compound  space group  case  method  remark  result  measured
Ga2NTe  R-3m  -  DFT (PBE)  -  formation energy 0.28 eV per atom  -
In4TeSe2S  P3m1  P3m1 ordering, 12% unlike pairs  PBE+D3(BJ)  -  relative energy taking the P3m1 atomic ordering with 0% unlike-species pairs as zero -0.380 meV/atom  -
AlB3N4  Amm2  at 2 GPa  DFT-LDA  doubtful  directional harmonic mean hole mass ⟨1/mh*⟩⁻¹ 1.319 m_0  -
Co5Cu3 intermetallic  Fmm2  -1% (010) biaxial strain  SevenNet-0 (machine-learned potential)  -  volume per atom 11.2 Å³/atom  -
LiCl  P63mc  +4.5% shear strain between [0001] and [11-20]  PBE+D3  without LO-TO splitting  highest Γ-point phonon frequency 385 1/cm  LiCl (Fm-3m): highest zone-centre phonon = 201 cm⁻¹ (film, far-infrared transmission)
GdTiO3  Pm-3m  -  DFT (PBEsol)  -  volume per atom 11.5 Å³/atom  -
indium aluminum nitride InAl2N3  P3m1  -  DFT (PBEsol)  -  bulk elastic modulus 173 GPa  -
niobium selenide Nb2Se5  C2/m  -  r2SCAN meta-GGA  doubtful: it includes the strain energy of another functional's geometry  formation energy -0.54 eV per atom  -
zinc antimonide Zn3Sb2  Pn-3m  at 4 GPa  PET-OMat-S (machine-learned potential)  -  volume per atom 24.3 Å³/atom  -
double perovskite MgPb2TeO6  Fm-3m  -  mBJ+SOC  -  electron band mass 0.43 m_0  -
BaSrZr2O6  P4/mmm  -  rigid-ion Morse (force field)  -  volume per atom 14.6 Å³/atom  -
Cs2LiSbCl6  P4/mmm  P4/mmm order with 67% unlike pairs  DFT (PBEsol)  -  volume per atom 28.6 Å³/atom  -
tungsten titanium vanadium sulfide WTi2VS8  Cmm2  +1.2% (001) biaxial strain  GFN1-xTB (tight binding)  doubtful: it relaxed to a cell whose proportions differ from the given one's by over 8%  DOS within ~0.4 eV of EF 1.364 states/eV per atom; strain energy per atom 2.373 meV/atom; average in-plane stress (tensile positive) 1.688 GPa  -
SiGe  Imm2  -  revPBE  -  formation energy 0.03 eV per atom  -
tin germanide SnGe  P63mc  uniaxially strained by +0.8% along [11-20]  GFN1-xTB (tight binding)  without LO-TO splitting  highest Γ-point phonon frequency 235 1/cm  -
Zn4S3Se  Pm  uniaxial ε_[001] = +1.5%, ε⊥ = 0  HSE06@PBE  -  calculated direct gap Eg,dir 2.816 eV  -
ilmenite-type MgSnO3  R-3  -  rigid-ion Morse (force field)  -  bulk elastic modulus 150 GPa  -
Hf2SiN4  Fd-3m  +1% (111) biaxial strain  DFT (PBEsol)  -  volume per atom 11.5 Å³/atom  -
zirconium titanium nitride ZrTi5N6  C2/m  -2% (001) biaxial strain  SevenNet-l3i5 (machine-learned potential)  -  strain energy per atom 12.69 meV/atom; average in-plane stress (tensile positive) -10.33 GPa  -
Cs2Pb2Cl3IBr2  Pmm2  (001)-plane biaxial strain: +2%, cell clamped out of plane  PBEsol0  -  calculated band gap 3.00 eV  -
RuNi2Pb intermetallic  Fm-3m  -  vdW-DF  -  formation energy 0.51 eV per atom  -
4H-SiC  P63mc  started as P63mc  PET-MAD-S 1.6 (machine-learned potential)  -  formation energy -0.34 eV per atom  formation enthalpy = -66.6 kJ/mol (4H)
NiAuIn2 intermetallic  P2/m  -0.75% (100) biaxial strain  DFT (PBEsol)  -  volume per atom 19.2 Å³/atom  -
GePbCSn  P3m1  -  DFT (PBEsol)  -  volume per atom 21.8 Å³/atom  -